DFT results

[rMS-RPBEl] tetragonal RuWTa4 in P4/mmm, no. 123: volume = 17 Å³/atom
[r²SCAN] orthorhombic ordered Zr0.5Ti1.5Pd in Amm2, no. 38: volume = 17 Å³/atom
[HSE] trigonal PbSi5C4Ge2 in P3m1, no. 156: volume = 15 Å³/atom
[vdW-DF-cx] tetragonal Fe2SrSiP in I4mm, no. 107: volume = 16 Å³/atom
[MACE-MPA-0 (machine-learned potential)] trigonal InZn3LaBa in P3m1, no. 156: volume = 28 Å³/atom
[r²SCAN] Pd3HgO6 in Cmmm: volume = 12 Å³/atom
[r2SCAN+rVV10] rhombohedral In3ScO6 in R3, no. 146: volume = 12 Å³/atom
[rev-vdW-DF2] rhombohedral TlKO in R-3m, no. 166: volume = 24 Å³/atom [lab value: TlKO (C2/m): volume = 23.41 Å³/atom (diffraction)]
[rev-vdW-DF2] cubic potassium tantalate in Pm-3m, no. 221, -2% uniaxial strain along [111]: volume = 13 Å³/atom [lab value: unstrained KTaO3 (Pm-3m): volume = 12.69 Å³/atom (298 K, diffraction)]
[r²SCAN] tetragonal Al2CS in P-4m2, no. 115, at 4.5 GPa: volume = 15 Å³/atom
[r2SCAN+D4] rhombohedral TlCsO2 in R-3m, no. 166: volume = 18 Å³/atom
[PET-OMat-S (machine-learned potential)] HfNb2WP4 in Pmm2: volume = 16 Å³/atom
[r²SCAN] trigonal In5AlAs3Bi3 in P3m1, no. 156, -1% uniaxial strain along [11-20]: volume = 32 Å³/atom
[rVV10] trigonal Sn2ZrSe4Te2 in P3m1, no. 156, +0.75% biaxial strain in the (0001) plane: volume = 29 Å³/atom
[vdW-DF2] trigonal lithium iodide in P-3m1, no. 164, -1% uniaxial strain along [1-100]: volume = 34 Å³/atom [lab value: unstrained LiI (Fm-3m): volume = 27.00 Å³/atom (diffraction)]
[MACE-MPA-0 (machine-learned potential)] Sr2SnS3Se in Ama2: volume = 29 Å³/atom
[LDA] rhombohedral AlSc2Cs3Sb3H3 in R3, no. 146: volume = 29 Å³/atom
[PET-OMat-S (machine-learned potential)] monoclinic Al2CrMn3B4 in Cm, no. 8: volume = 9 Å³/atom
[GGA-PBEsol] tetragonal Ga3ZnCa in I-4m2, no. 119: volume = 19 Å³/atom
[HSE] trigonal TaVP2 in P-3m1, no. 164: volume = 14 Å³/atom
[optPBE-vdW] orthorhombic Sn4Mn in Fmmm, no. 69: volume = 26 Å³/atom
[PBE0-1/3] tetragonal FeK2GeTe4 in I-42m, no. 121: volume = 33 Å³/atom
[GFN1-xTB (tight binding)] alpha-Si3N4 in P31c: volume = 11 Å³/atom [lab value: volume = 10.49 Å³/atom (diffraction)]
[r²SCAN] hexagonal BiLiSr in P-6m2, no. 187: volume = 30 Å³/atom